DFT results

## TiMo (Pmmm), 1 + 1 superlattice
DFT-r2SCAN results
volume: 16.2 Å³ per atom

## IrPtAl<sub>2</sub> (Fm-3m), SL with (m, n) = (1, 1)
PET-MAD-S 1.6 (machine-learned potential) results
volume: 14.0 Å³ per atom

## ordered RhAl<sub>0.5</sub>Ga<sub>0.5</sub> (Fm-3m), SL with (m, n) = (1, 1)
DFT-PBEsol results
volume: 13.3 Å³ per atom

## Hf2Ti2In2AlGa (Pmm2), 1 + 1 superlattice
HSE12s+SOC results
volume: 18.7 Å³ per atom

## Ti<sub>2</sub>RuIr (Fm-3m)
SevenNet-l3i5 (machine-learned potential) results
volume: 14.9 Å³ per atom

## Pt<sub>10</sub>CdIn (Cmmm), SL with (m, n) = (2, 2)
SevenNet-0 (machine-learned potential) results
volume: 16.4 Å³ per atom

## AgGaSeS (P-4m2), 2 + 2 superlattice
DFT-r2SCAN results
volume: 23.1 Å³ per atom

## ceria (CeO2) (Fm-3m)
PET-OMat-S (machine-learned potential) results
volume: 13.6 Å³ per atom
measured: volume = 13.19 Å³/atom (295 K, diffraction)

## Ta<sub>2</sub>Zn<sub>3</sub>Pt<sub>3</sub> (Pmc2<sub>1</sub>), SL with (m, n) = (2, 2)
MACE-MPA-0 (machine-learned potential) results
volume: 15.8 Å³ per atom

## Cr<sub>3</sub>Sn (Pm-3n)
DFT-HSE06 results
volume: 13.2 Å³ per atom

## W<sub>4</sub>BC (Pca2<sub>1</sub>), SL with (m, n) = (2, 2)
DFT-r2SCAN results
volume: 12.8 Å³ per atom

## hexagonal close-packed nickel
DFT-PBEsol results
volume: 10.4 Å³ per atom
measured: Ni (Fm-3m): volume = 10.94 Å³/atom (diffraction)

## TiS (titanium monosulfide) (P6<sub>3</sub>/mmc)
r2SCAN+rVV10 results
volume: 14.7 Å³ per atom
measured: volume = 15.18 Å³/atom (diffraction)

## Heusler FeCo<sub>2</sub>Ge (Fm-3m)
DFT-PBEsol results
volume: 11.3 Å³ per atom

## CuInSeS (Pmm2), SL with (m, n) = (3, 3)
DFT-r2SCAN results
volume: 22.8 Å³ per atom

## TaVSi4 (P4/nmm), 2 + 2 superlattice
DFT-r2SCAN results
volume: 13.6 Å³ per atom

## MoPt (Pmma)
EAM (force field) results
volume: 16.0 Å³ per atom

## Sr<sub>2</sub>LiAgIn<sub>4</sub>Sn<sub>2</sub> (Amm2), SL with (m, n) = (1, 1)
DFT-r2SCAN results
volume: 26.9 Å³ per atom

## TiSeHBr (R3m)
PET-OMAD-S+D3(BJ) (machine-learned potential) results
volume: 15.4 Å³ per atom

## Ni<sub>4</sub>CuAu (P-3m1), SL with (m, n) = (1, 1)
EAM (force field) results
volume: 12.3 Å³ per atom

## ordered Hf<sub>1.5</sub>Ti<sub>1.5</sub>Au (Pmmm), SL with (m, n) = (1, 1)
PET-OMat-S (machine-learned potential) results
volume: 19.1 Å³ per atom

## rock salt niobium carbide (Fm-3m)
DFT (LDA) results
volume: 10.8 Å³ per atom
measured: volume = 11.16 Å³/atom (diffraction)

## CuCrTe2 (R-3m)
DFT-PBEsol results
volume: 26.1 Å³ per atom

## ordered Ba<sub>0.5</sub>Sr<sub>0.5</sub>TiO<sub>3</sub> (Pmm2), SL with (m, n) = (2, 2)
rigid-ion Morse (force field) results
remark: doubtful
volume: 12.4 Å³ per atom